First-principles data

When tetragonal Ti₃Fe₂In (P4/mmm, No. 123) is calculated with MACE-MPA-0 (machine-learned potential), the atomic volume is 15 Å³ per atom.

When monoclinic Al₄GeO₈ (C2/m, No. 12) (uniaxial strain ∥ [100]: +2%) is calculated with MACE-MPA-0 (machine-learned potential), the atomic volume is 10 Å³ per atom.

We ran MACE-MPA-0 (machine-learned potential) on orthorhombic AlWO₄ (Cmmm, No. 65) (remark: doubtful: it relaxed to a cell whose proportions differ from the given one's by over 8%) and found that its atomic volume is 11 Å³ per atom. In experiments on AlWO4 (C2/m), the volume is 9.78 Å³/atom (diffraction).

When TaRhZn2 (P4mm) is calculated with PET-OMat-S (machine-learned potential), the atomic volume is 15 Å³ per atom.